{"formula": "trigonal BTe", "sg": "P-3m1", "xc": "r2SCAN+D3(BJ)", "mass per unit volume [g/cm³]": 5.461, "mean nearest-neighbor separation [Å]": 1.988, "lattice parameter along the a axis [Å]": 3.569, "length of lattice vector c [Å]": 7.632, "mean distance d_avg of the 3 nearest atoms from the Te site [Å]": 2.300}
{"formula": "NaCl-type cadmium selenide", "case": "+1.5% uniaxial strain along [001]", "experiment": "unstrained CdSe (hexagonal, P63mc): density = 5.655 g/cm³ (single crystal, 298 K)", "xc": "r²SCAN", "mass per unit volume [g/cm³]": 6.849, "mean nearest-neighbor separation [Å]": 2.834, "shortest Cd–neighbor distance in the first coordination shell [Å]": 2.834, "maximum distance from Cd to its first-shell neighbors [Å]": 2.888, "mean ε_trans [%]": -0.397}
{"formula": "tetragonal Pd2CuAl", "sg": "P4/mmm", "xc": "r²SCAN", "mass per unit volume [g/cm³]": 9.277, "mean nearest-neighbor separation [Å]": 2.627, "lattice parameter along the a axis [Å]": 3.979, "length of lattice vector c [Å]": 3.430, "mean distance d_avg of the 12 nearest atoms from the Al site [Å]": 2.689}
{"formula": "orthorhombic Mn2IrCo2CuAl2", "sg": "I222", "xc": "PBEsol", "mass per unit volume [g/cm³]": 9.228, "mean nearest-neighbor separation [Å]": 2.483, "lattice parameter along the a axis [Å]": 5.752, "cell length b [Å]": 5.803, "length of lattice vector c [Å]": 11.59}
{"formula": "Ta2Co7", "sg": "C2/m", "xc": "r²SCAN", "mass per unit volume [g/cm³]": 11.82}
{"formula": "Ga2Al2NAs3", "sg": "P-4m2", "xc": "r²SCAN", "mass per unit volume [g/cm³]": 4.603, "mean nearest-neighbor separation [Å]": 2.302, "lattice parameter along the a axis [Å]": 3.816, "length of lattice vector c [Å]": 10.70, "mean distance d_avg of the 2 nearest atoms from the Ga site [Å]": 2.124}
{"formula": "monoclinic Ni4CuAgIn6", "sg": "P2/m", "xc": "r²SCAN", "mass per unit volume [g/cm³]": 8.354, "mean nearest-neighbor separation [Å]": 2.631, "lattice parameter along the a axis [Å]": 5.258, "cell length b [Å]": 8.859, "length of lattice vector c [Å]": 5.333, "conventional-cell β [°]": 118.8}
{"formula": "C3H5NSe2", "sg": "P-1", "xc": "r2SCAN+D3(BJ)", "mass per unit volume [g/cm³]": 2.518, "mean nearest-neighbor separation [Å]": 1.239, "lattice parameter along the a axis [Å]": 5.527, "cell length b [Å]": 6.799, "length of lattice vector c [Å]": 8.141, "average distance from the Se site to its first coordination shell [Å]": 1.894}
{"formula": "orthorhombic Mo6W5Ru", "sg": "Immm", "xc": "r²SCAN", "mass per unit volume [g/cm³]": 14.10, "mean nearest-neighbor separation [Å]": 2.717, "lattice parameter along the a axis [Å]": 4.452, "cell length b [Å]": 6.315, "length of lattice vector c [Å]": 13.37, "mean distance d_avg of the 8 nearest atoms from the Mo site [Å]": 2.730}
{"formula": "orthorhombic CaFeNiSi2", "sg": "F222", "xc": "r²SCAN", "mass per unit volume [g/cm³]": 4.664, "mean nearest-neighbor separation [Å]": 2.406, "lattice parameter along the a axis [Å]": 5.499, "cell length b [Å]": 9.910, "length of lattice vector c [Å]": 16.52}
{"formula": "Al2H2FBr3", "sg": "P3m1", "xc": "HSE06+D3", "mass per unit volume [g/cm³]": 4.152, "mean nearest-neighbor separation [Å]": 2.225, "lattice parameter along the a axis [Å]": 3.310, "length of lattice vector c [Å]": 13.27, "mean distance d_avg of the 3 nearest atoms from the Al site [Å]": 1.911}
{"formula": "InYTe2", "sg": "P4/mmm", "xc": "r²SCAN", "mass per unit volume [g/cm³]": 6.268, "mean nearest-neighbor separation [Å]": 3.337, "lattice parameter along the a axis [Å]": 3.872, "length of lattice vector c [Å]": 8.111, "mean distance d_avg of the 7 nearest atoms from the Te site [Å]": 3.388}
{"formula": "monoclinic nickel digermanide", "sg": "C2/m", "xc": "r²SCAN", "mass per unit volume [g/cm³]": 7.531, "mean nearest-neighbor separation [Å]": 2.427, "lattice parameter along the a axis [Å]": 8.303, "cell length b [Å]": 3.661, "length of lattice vector c [Å]": 6.963, "conventional-cell β [°]": 121.8}
{"formula": "KCNSe", "sg": "Pbcm", "experiment": "KCNSe (P21/c): density = 2.347 g/cm³", "xc": "PBEsol", "mass per unit volume [g/cm³]": 2.708, "mean nearest-neighbor separation [Å]": 1.774, "lattice parameter along the a axis [Å]": 6.885, "cell length b [Å]": 6.697, "length of lattice vector c [Å]": 7.663, "average distance from the Se site to its first coordination shell [Å]": 1.788}
{"formula": "tetragonal V5Pd2", "sg": "I4/mmm", "xc": "r²SCAN", "mass per unit volume [g/cm³]": 8.050, "mean nearest-neighbor separation [Å]": 2.574, "lattice parameter along the a axis [Å]": 2.985, "length of lattice vector c [Å]": 21.65, "average distance from the V site to its first coordination shell [Å]": 2.740}
{"formula": "monoclinic Pb2MgSn3S6", "sg": "C2/m", "xc": "PBEsol", "mass per unit volume [g/cm³]": 5.763, "mean nearest-neighbor separation [Å]": 2.713, "lattice parameter along the a axis [Å]": 17.73, "cell length b [Å]": 4.051, "length of lattice vector c [Å]": 8.137, "conventional-cell β [°]": 103.3}
{"formula": "Sc3IrGaAl2SnGe", "sg": "Ima2", "xc": "r²SCAN", "mass per unit volume [g/cm³]": 6.433, "mean nearest-neighbor separation [Å]": 2.661, "lattice parameter along the a axis [Å]": 8.242, "cell length b [Å]": 11.79, "length of lattice vector c [Å]": 6.823, "mean distance d_avg of the 9 nearest atoms from the Ir site [Å]": 2.647}
{"formula": "tetragonal Hf3VFe4", "sg": "P4/mmm", "xc": "PBEsol", "mass per unit volume [g/cm³]": 12.04, "mean nearest-neighbor separation [Å]": 2.605, "lattice parameter along the a axis [Å]": 3.031, "length of lattice vector c [Å]": 12.16, "mean distance d_avg of the 8 nearest atoms from the V site [Å]": 2.524}
{"formula": "UPSe", "sg": "P4/nmm", "experiment": "a = 3.951, c = 8.185 Å (diffraction)", "xc": "PBEsol", "mass per unit volume [g/cm³]": 9.754, "mean nearest-neighbor separation [Å]": 2.792, "lattice parameter along the a axis [Å]": 3.826, "length of lattice vector c [Å]": 8.092, "mean distance d_avg of the 5 nearest atoms from the Se site [Å]": 2.874}
{"formula": "MgAg2GeSe4", "sg": "Ama2", "xc": "r²SCAN", "mass per unit volume [g/cm³]": 5.049, "mean nearest-neighbor separation [Å]": 2.461, "lattice parameter along the a axis [Å]": 8.551, "cell length b [Å]": 8.497, "length of lattice vector c [Å]": 11.38}
{"formula": "cubic Co3AgAl4", "sg": "Im-3m", "xc": "PBEsol", "mass per unit volume [g/cm³]": 6.564, "mean nearest-neighbor separation [Å]": 2.526, "lattice parameter along the a axis [Å]": 5.835, "mean distance d_avg of the 8 nearest atoms from the Ag site [Å]": 2.526}
{"formula": "tetragonal Hf2VRu", "sg": "P4/mmm", "xc": "r²SCAN", "remark": "not the ground state", "mass per unit volume [g/cm³]": 12.00, "mean nearest-neighbor separation [Å]": 2.828, "lattice parameter along the a axis [Å]": 3.282, "length of lattice vector c [Å]": 6.541, "mean distance d_avg of the 14 nearest atoms from the V site [Å]": 3.039}
{"formula": "orthorhombic SbS3", "sg": "Cmcm", "xc": "r2SCAN+D3(BJ)", "mass per unit volume [g/cm³]": 4.152, "mean nearest-neighbor separation [Å]": 2.303, "lattice parameter along the a axis [Å]": 5.027, "cell length b [Å]": 16.50, "length of lattice vector c [Å]": 4.204, "mean distance d_avg of the 8 nearest atoms from the Sb site [Å]": 2.889}
{"formula": "monoclinic Li3AgH4Se4", "sg": "P2", "xc": "HSE06", "mass per unit volume [g/cm³]": 3.271, "mean nearest-neighbor separation [Å]": 1.856, "lattice parameter along the a axis [Å]": 5.981, "cell length b [Å]": 5.942, "length of lattice vector c [Å]": 6.413, "conventional-cell β [°]": 92.30}
{"formula": "RuNiCoGa", "sg": "F-43m", "xc": "r²SCAN", "mass per unit volume [g/cm³]": 9.806, "mean nearest-neighbor separation [Å]": 2.513, "lattice parameter along the a axis [Å]": 5.802, "mean distance d_avg of the 8 nearest atoms from the Ni site [Å]": 2.513}
{"formula": "orthorhombic Y4BSeS2", "sg": "Imma", "case": "Imma order with 46% unlike pairs", "xc": "r²SCAN", "mass per unit volume [g/cm³]": 4.871, "mean nearest-neighbor separation [Å]": 2.704, "lattice parameter along the a axis [Å]": 7.831, "cell length b [Å]": 7.950, "length of lattice vector c [Å]": 11.16}
{"formula": "hexagonal TiCr6Ge6", "sg": "P6/mmm", "xc": "r²SCAN", "mass per unit volume [g/cm³]": 7.529, "mean nearest-neighbor separation [Å]": 2.530, "lattice parameter along the a axis [Å]": 4.970, "length of lattice vector c [Å]": 8.205, "mean distance d_avg of the 20 nearest atoms from the Ti site [Å]": 3.065}
{"formula": "BaCoZnAl", "sg": "R3m", "xc": "r²SCAN", "mass per unit volume [g/cm³]": 5.260, "mean nearest-neighbor separation [Å]": 2.651, "lattice parameter along the a axis [Å]": 4.279, "mean distance d_avg of the 6 nearest atoms from the Co site [Å]": 2.504}
{"formula": "tetragonal Mn8Al", "sg": "I4/mmm", "xc": "PBEsol", "mass per unit volume [g/cm³]": 7.959, "mean nearest-neighbor separation [Å]": 2.363, "lattice parameter along the a axis [Å]": 8.385, "length of lattice vector c [Å]": 2.769, "mean distance d_avg of the 14 nearest atoms from the Mn site [Å]": 2.570}
{"formula": "C15 uranium dialuminide", "case": "+2% uniaxial strain along [001]", "experiment": "unstrained UAl2 (MgCu2 type, Fd-3m): density = 8.28 g/cm³ (X-ray diffraction)", "xc": "PBEsol", "mass per unit volume [g/cm³]": 8.662, "mean nearest-neighbor separation [Å]": 2.842, "shortest Al–neighbor distance in the first coordination shell [Å]": 2.685, "maximum distance from Al to its first-shell neighbors [Å]": 2.715, "mean ε_trans [%]": -0.207}
{"formula": "orthorhombic Zr2Ga3", "sg": "Cmcm", "xc": "r²SCAN", "mass per unit volume [g/cm³]": 7.085, "mean nearest-neighbor separation [Å]": 2.578, "lattice parameter along the a axis [Å]": 3.757, "cell length b [Å]": 24.62, "length of lattice vector c [Å]": 3.969, "average distance from the Ga site to its first coordination shell [Å]": 2.387}
{"formula": "rhombohedral Sc2GaAl3", "sg": "R-3m", "xc": "r²SCAN", "mass per unit volume [g/cm³]": 3.764, "mean nearest-neighbor separation [Å]": 2.807, "lattice parameter along the a axis [Å]": 5.319, "length of lattice vector c [Å]": 13.00, "mean distance d_avg of the 16 nearest atoms from the Sc site [Å]": 3.150}